RbVF3 (Pm-3m): calculated and measured properties

Volume
- calculated, r2SCAN+U: 14.69 Å³/atom
- calculated, r2SCAN+rVV10: 14.36 Å³/atom
- calculated, PBE+rVV10L: 14.77 Å³/atom
- calculated, r2SCAN meta-GGA: 14.5 Å³/atom
- calculated, r2SCAN+U+rVV10: 14.46 Å³/atom
- calculated, r2SCAN+D3(BJ): 14.33 Å³/atom
- calculated, DFT (PBEsol): 14.14 Å³/atom
- calculated, PET-OMat-S (machine-learned potential): 15.58 Å³/atom
- calculated, MACE-MPA-0 (machine-learned potential): 15.56 Å³/atom
- calculated, HSE06 hybrid DFT: 14.79 Å³/atom
- calculated, DFT (PBE): 15.07 Å³/atom
- calculated, MS-PBEl: 15.33 Å³/atom
- lab: 14.63 Å³/atom (diffraction)